r2SCAN+D3(BJ) predicts that C8H6N2O2Se4 in P-1 (with the lattice vectors of C8H6N2O2S4) has a hole effective mass (harmonic mean over directions) of 0.395 m_e.
r2SCAN+D3(BJ) gives C2H4P4 in Cc a hole effective mass (harmonic mean over directions) of 1.134 m_e.
LDA predicts that V2Se3SH2 in R3m has a hole effective mass (harmonic mean over directions) of 1.699 m_e.
rVV10 gives ZrW2Se8 in P-3m1 a hole effective mass (harmonic mean over directions) of 0.533 m_e.
PBEsol gives Be2Zn3S5 in R3m (on the lattice of Be2Zn3Se5) a hole effective mass (harmonic mean over directions) of 0.469 m_e.
LDA predicts that MgWN2 in P63/mmc has a hole effective mass (harmonic mean over directions) of 0.366 m_e.
rVV10 gives C8H6Se2 in P21/c (at 2 GPa) a hole effective mass (harmonic mean over directions) of 1.804 m_e.
rev-vdW-DF2 gives W3MoS8 in Imm2 ((010) in-plane biaxial strain of -3%, no out-of-plane cell relaxation) a hole effective mass (harmonic mean over directions) of 0.839 m_e, a strain energy of 32.20 meV per atom and an average in-plane stress (σxx + σyy)/2 (tensile > 0) of -9.967 GPa.
r2SCAN+D3(BJ) predicts that WSSe in Pm (uniaxial [001] strain of +2.25%) has a hole effective mass (harmonic mean over directions) of 0.801 m_e.
PBEsol gives α-sodium monouranate (under +1.5% shear between [010] and [100]) a hole effective mass (harmonic mean over directions) of 3.440 m_e, a strain energy of 0.272 meV per atom and a shear stress σs of 0.413 GPa.
LAK predicts that KNa4Br5 in Immm has a hole effective mass (harmonic mean over directions) of 1.405 m_e.
PBEsol gives tetragonal WO3 in P4/ncc (+2.4% uniaxial strain along [100]) (remark: doubtful) a hole effective mass (harmonic mean over directions) of 1.609 m_e.
r2SCAN+D4 gives C6F8O4 in P-1 (at 3 GPa) (remark: doubtful) a hole effective mass (harmonic mean over directions) of 8.084 m_e.
PBEsol predicts that Rb2SrSn2S4 in C2/m ((001) in-plane biaxial strain of +2%, no out-of-plane cell relaxation) (remark: doubtful) has a hole effective mass (harmonic mean over directions) of 0.559 m_e.
PBEsol gives sodium metatantalate in Cmmm a hole effective mass (harmonic mean over directions) of 2.087 m_e.
rVV10 predicts that C11H24Cl6Al2Te2 in P-1 has a hole effective mass (harmonic mean over directions) of 7.436 m_e.
r2SCAN+D3(BJ) predicts that carbon dioxide-III in Cmce (at 2 GPa) has a hole effective mass (harmonic mean over directions) of 2.326 m_e.
r2SCAN+D3(BJ) predicts that C15H15N3O2 in P-1 (at 3 GPa) has a hole effective mass (harmonic mean over directions) of 2.157 m_e.
LAK gives AISe in P42/m (+1% strain along [100], no Poisson relaxation) a hole effective mass (harmonic mean over directions) of 1.133 m_e.
mBEEF gives CaSnO2 in Pmmn a hole effective mass (harmonic mean over directions) of 0.764 m_e and a median photon energy hν for optical transitions of 1.287 eV.
LDA gives CdI2-type silicon(IV) sulfide (at 4 GPa) a hole effective mass (harmonic mean over directions) of 0.475 m_e.
vdW-DF-cx gives 3R-MoSe2 in R3m a hole effective mass (harmonic mean over directions) of 0.995 m_e. In the lab, MoSe2 (P63/mmc) shows a hole mass of 0.6 m_e (monolayer, 80 K, micro-ARPES).
vdW-DF-cx predicts that Zn4HgSeTe4 in P1 (+1.6% equibiaxial strain in (001)) has a hole effective mass (harmonic mean over directions) of 0.145 m_e.
r2SCAN+rVV10 predicts that alpha-tetrathiafulvalene (C6H4S4) in P21/c has a hole effective mass (harmonic mean over directions) of 2.043 m_e.
r2SCAN gives monoclinic ZrO2 in P21/c (+6.75% shear strain between [100] and [010]) (remark: doubtful) a hole effective mass (harmonic mean over directions) of 2.816 m_e.
HSE06+D3(BJ) gives C16H16N2S4 in P-1 (remark: doubtful) a hole effective mass (harmonic mean over directions) of 5.106 m_e.
OFR2 gives TiCl2 in Fmm2 (remark: doubtful) a hole effective mass (harmonic mean over directions) of 0.889 m_e.
r2SCAN+D3(BJ) predicts that C8H7NO2 in P21 (remark: doubtful) has a hole effective mass (harmonic mean over directions) of 2.245 m_e.
HSE06 gives BaPdS2 in Cmcm (remark: doubtful) a hole effective mass (harmonic mean over directions) of 1.442 m_e.
r2SCAN predicts that InAt in Fm-3m has a hole effective mass (harmonic mean over directions) of 0.209 m_e, a Hill-averaged shear modulus GH of 6.27 GPa, an E_Hill of 16.57 GPa, a c11 of 38.62 GPa and a c12 of 3.76 GPa.
vdW-DF3-opt1 gives C28H14S2 in P-1 a hole effective mass (harmonic mean over directions) of 2.405 m_e.
r2SCAN+rVV10 gives C5BCl2MnO5 in Fdd2 (at 1 GPa) (remark: doubtful) a hole effective mass (harmonic mean over directions) of 7.584 m_e.